Computed values

Compound; Space group; System; experiment; Theory; Result
monoclinic Nb₂O₈VW; P2/m, #10; -; -; LDA; "lattice parameter along the a axis 4.791 Å; b 2.814 Å; c-axis lattice parameter 9.585 Å; angle β between the conventional lattice vectors a and c 90.23 °"
trigonal C₂SiTa; P3m1, #156; Nb at the Ta position, 1-in-9 replacement; -; r2SCAN; "lattice parameter along the a axis 3.210 Å; c-axis lattice parameter 5.521 Å; doped-site bond distance d_avg, averaged over the 4 nearest neighbours 2.090 Å; volume change per atom 0.010 %"
HgCd; R-3m; -; -; PBE; "lattice parameter along the a axis 3.551 Å; c-axis lattice parameter 13.67 Å; density 10.45 g/cm³; mean nearest-neighbour distance 3.064 Å; shortest interatomic distance 3.064 Å"
InGa3O6; Cm; Si substituting for Ga (site 2 of 3), 8.33% Si; -; PBE; "lattice parameter along the a axis 12.84 Å; b 3.177 Å; c-axis lattice parameter 5.992 Å; doped-site bond distance d_avg, averaged over the 4 nearest neighbours 1.670 Å; volume change per atom 0.397 %"
monoclinic ordered Sc₀.₄In₀.₂Al₀.₄N; C2/m, #12; -; -; PBEsol; "lattice parameter along the a axis 10.12 Å; b 3.101 Å; c-axis lattice parameter 7.606 Å; density 5.258 g/cm³; mean nearest-neighbour distance 2.100 Å; angle β between the conventional lattice vectors a and c 119.5 °"
InGa2N3; P63mc; -; -; r2SCAN; "lattice parameter along the a axis 3.303 Å; c-axis lattice parameter 16.25 Å"
rhombohedral ordered In₀.₇₅Al₀.₂₅P₀.₅As₀.₅; R3m, #160; Ge at the As position (next to 3 Al and 1 In), with 12.5% germanium; -; PBE; "lattice parameter along the a axis 4.207 Å; c-axis lattice parameter 41.46 Å; doped-site bond distance d_avg, averaged over the 4 nearest neighbours 2.545 Å; volume change per atom 0.178 %"
cubic C₃GeSi₄; P4̄3m, #215; N at the Ge position, 1-in-4 replacement; -; PBE; "lattice parameter along the a axis 4.593 Å; doped-site bond distance d_avg, averaged over the 4 nearest neighbours 1.940 Å; volume change per atom -5.807 %"
trigonal Ga₃In₂N₆Y; P3m1, #156; -; -; PBEsol; "lattice parameter along the a axis 3.393 Å; c-axis lattice parameter 16.58 Å"
RbAu; Pm-3m; Pt substituting for Au, 25% Pt; -; PBEsol; "lattice parameter along the a axis 3.970 Å; doped-site bond distance d_avg, averaged over the 8 nearest neighbours 3.438 Å; volume change per atom -4.378 %"
montroydite (mercury(II) oxide); Pnma, #62; -; a = 6.612, b = 5.52, c = 3.521 Å (on the paper's own axes); r²SCAN+D3(BJ); "lattice parameter along the a axis 6.640 Å; b 5.531 Å; c-axis lattice parameter 3.540 Å"
Ge2P2Te; P-3m1; -; -; PBE+D3(BJ); "lattice parameter along the a axis 3.600 Å; c-axis lattice parameter 10.02 Å; density 4.944 g/cm³; mean nearest-neighbour distance 2.438 Å; mean spacing of neighbouring layers 10.02 Å"